CaCu5-type LaCo5 [P6/mmm], -1% biaxial strain in the (0001) plane; SevenNet-l3i5 (machine-learned potential); average volume per atom: 14.4 Å³ per atom [experimental value: unstrained LaCo5 (P6/mmm): volume 14.96 Å³/atom (diffraction)]